Task: estimate the hybrid DFT (HSE06) result for ordered ZnSe0.5S0.5 [P-4m2, No. 115].
Answer: calculated least direct gap 2.68 eV, density 4.67 g/cm³ and energy above competing phases 11 meV/atom

Q: What does hybrid DFT (HSE06) give for hexagonal Mg3BN3?
A: The calculated least direct gap is 2.59 eV, the density is 2.41 g/cm³ and the energy above competing phases is 38 meV/atom.
When it is measured, the density is 2.4 g/cm³ (hexagonal, Mg3BN3(I), low-pressure phase, calculated from lattice parameters).

Task: estimate the hybrid DFT (HSE06) result for SbOF [Aem2].
Answer: calculated least direct gap 4.66 eV

Task: estimate the hybrid DFT (HSE06) result for HfSeS [F-43m, No. 216].
Answer: calculated least direct gap 0.99 eV

Task: estimate the hybrid DFT (HSE06) result for Sc2Sn3S7 [C2/m].
Answer: calculated least direct gap 1.94 eV

Task: estimate the hybrid DFT (HSE06) result for Bi4CdSe7 [P-3m1, No. 164].
Answer: calculated least direct gap 0.70 eV

Task: estimate the hybrid DFT (HSE06) result for cotunnite SrF2.
Answer: calculated least direct gap 9.30 eV, density 4.65 g/cm³ and energy above competing phases 47 meV/atom
As measured, SrF2 (Fm-3m) has a density of 4.28 g/cm³ (single crystal).

Task: estimate the hybrid DFT (HSE06) result for LuAlF6 [P21/c].
Answer: calculated least direct gap 9.73 eV

Task: estimate the DFT (r2SCAN) result for AcBO3 [P21/m].
Answer: calculated least direct gap 5.32 eV

Q: What does hybrid DFT (HSE06) give for orthorhombic SnSe [Pnma, No. 62]?
A: The calculated least direct gap is 1.52 eV.
Experimentally, SnSe (Pnma) has a smallest direct gap of 1.07 eV (orthorhombic (GeS-type, Pnma), single crystal, 20 K, photoreflectance).

Task: estimate the rev-vdW-DF2 result for (SCl2)2(I2) [C2/m].
Answer: calculated least direct gap 1.22 eV

Task: estimate the DFT (r2SCAN) result for KI5O12 [C2].
Answer: calculated least direct gap 2.99 eV

Task: estimate the hybrid DFT (HSE06) result for AuSiP [R3m, No. 160].
Answer: calculated least direct gap 1.65 eV and density 6.95 g/cm³

Q: What does hybrid DFT (HSE06) give for MgZn(SeCN)4 [P1, No. 1]?
A: The calculated least direct gap is 4.35 eV.

Q: What does hybrid DFT (HSE06) give for Ca(SCN)2 [Immm]?
A: The calculated least direct gap is 3.70 eV.

Q: What does r2SCAN+rVV10 give for CdTi(BO3)2 [R-3c, No. 167]?
A: The calculated least direct gap is 3.21 eV.

Q: What does hybrid DFT (HSE06) give for Sr3Rh(CN)3 [P63/m, No. 176]?
A: The calculated least direct gap is 1.81 eV.

Task: estimate the hybrid DFT (HSE06) result for matlockite-type BaBrF [P4/nmm].
Answer: calculated least direct gap 6.07 eV
Experimentally, BaBrF (P4/nmm) has a band gap of 8.3 eV (excitation spectrum threshold).

Task: estimate the r2SCAN+U result for Pr2CoGaO6 [R-3, No. 148] (remark: 4f levels left out).
Answer: calculated least direct gap 2.50 eV

Task: estimate the r2SCAN+rVV10 result for RbSCN [Cm, No. 8].
Answer: calculated least direct gap 4.61 eV

Q: What does hybrid DFT (HSE06) give for rock-salt GaN [Fm-3m]?
A: The calculated least direct gap is 4.23 eV, the density is 7.46 g/cm³ and the energy above competing phases is 476 meV/atom.
Measurements on GaN (P63mc) find a band gap of 3.36 eV (300 K, direct) and a density of 6.15 g/cm³ (298 K).

Q: What does r2SCAN+rVV10 give for AgScSe2 [R-3m, No. 166]?
A: The calculated least direct gap is 1.74 eV.

Q: What does hybrid DFT (HSE06) give for LiAgPdCl6 [P312, No. 149]?
A: The calculated least direct gap is 1.01 eV.

Task: estimate the hybrid DFT (HSE06) result for Cs2LuAuI6 [Fm-3m, No. 225].
Answer: calculated least direct gap 2.33 eV